Within r²SCAN+U, a (011) slab of LiFeP2O7 [P21, No. 4] (remark: may be polar) is found to have a surface energy γ of 0.73 J m⁻².
Within r²SCAN+U, Fe2AlVO6 [R3, No. 146] is found to have a V/N of 9.7 A^3/atom.
When CaC2 (Pn-3m) is measured, the volume is 15.68 Å³/atom (diffraction). CaC2 [P-1] was studied in r²SCAN, where its V/N equals 14.6 A^3/atom.
Co3TiS5 [Cm, No. 8] was studied in r²SCAN+rVV10, where its formation energy from the elements equals -0.73 eV per atom.
Within r²SCAN+U, MoPO4 [P-1] is found to have a ΔE vs. competing phases of 39 meV per atom.
Mg3TiO5 [C2/m, No. 12] was studied in r²SCAN, where its magnetic moment equals 0.00 μ_B/atom.
Within r²SCAN+rVV10, Pb5O4 [Pbcm] is found to have a magnetic moment of 0.00 μ_B/atom.
Sr2InGaO5 [Pnma, No. 62] was studied in r²SCAN, where its density equals 5.56 g/cm³ and its E_coh equals 5.06 eV per atom.
La3Ru7 [P321] was studied in r²SCAN, where its V/N equals 19.9 A^3/atom.
Within r²SCAN, CrTh2N3 [Immm] is found to have a V/N of 14.6 A^3/atom.
Within r²SCAN+rVV10, ScSbN [P21/m, No. 11] is found to have a V/N of 17.8 A^3/atom.
LiV2Mo4N8 [Cmcm, No. 63] was studied in PBEsol, where its magnetic moment equals 0.00 μ_B/atom.